Computed values

## Pt2MoSi3 [No. 26]
HSE06 results
theoretical band gap: 0.00 eV

## NiMoSi (0 0 1) surface [No. 62], slab thickness = 10.4 Å
r2SCAN+SOC results
theoretical band gap: 0.00 eV

## cubic barium metastannate [No. 221]
HSEsol results
theoretical band gap: 2.36 eV
experimental value: band gap = 2.99 eV (cubic perovskite, single crystal, 300 K, optical absorption)

## CoCuAl5 [R3m], (11-20) surface, 4.2 Å film
optPBE-vdW results
theoretical band gap: 0.00 eV

## Ga2AgRhLa (1 0 0) surface [No. 129], slab thickness = 4.3 Å
HSE06 results
theoretical band gap: 0.00 eV

## Ni3Co3W2 [No. 155]
HISS results
theoretical band gap: 0.00 eV

## AlBN2 [No. 115]
HSE06 results
theoretical band gap: 3.90 eV

## potassium hexafluoroarsenate(V) [No. 12], (0 0 1) slab, slab thickness = 4.2 Å
HSE12 results
theoretical band gap: 9.34 eV

## ZrSnS2Se2 [Pmn21], sheet, 2 layers
rVV10 results
remark: doubtful: the gap is so narrow that the bands may be crossed or inverted
theoretical band gap: 0.07 eV

## In2Hf (0 0 1) surface [No. 141], slab thickness = 6.7 Å
HSE06 results
theoretical band gap: 0.00 eV

## NbTa2VC4 (11-20) surface [No. 160], slab thickness = 4.6 Å
HSE06 results
theoretical band gap: 0.00 eV

## Co5Ge3 [P63/mcm]
r2SCAN results
theoretical band gap: 0.00 eV